First-principles data

Formula; Space group; Case; Method; Atomic volume [Å3/atom]; experiment
eta2-AlCu; C2/m; -; PET-OMAD-S (machine-learned potential); 13.6; volume 14.03 Å³/atom (diffraction)
CoNi2Si6; I4/mmm; -0.5% isotropic strain within the (110) plane; PBE; 13.1; -
ordered Si0.5Sn0.5; R-3m; -; PBEsol; 26.7; -
hexagonal LaCl3; P63/m; at 2 GPa; PBEsol; 24.5; -
FeCoNi2; Pmmm; -2% isotropic strain within the (001) plane; SevenNet-l3i5 (machine-learned potential); 10.7; -
stannite Cu2MnSnS4; I-42m; +1.5% biaxial strain in the (100) plane; PET-OMat-S (machine-learned potential); 20.8; -
YSc2N3; Immm; -; PBE; 12.6; -
TaCoCu; Cmcm; -; PBEsol; 12.7; -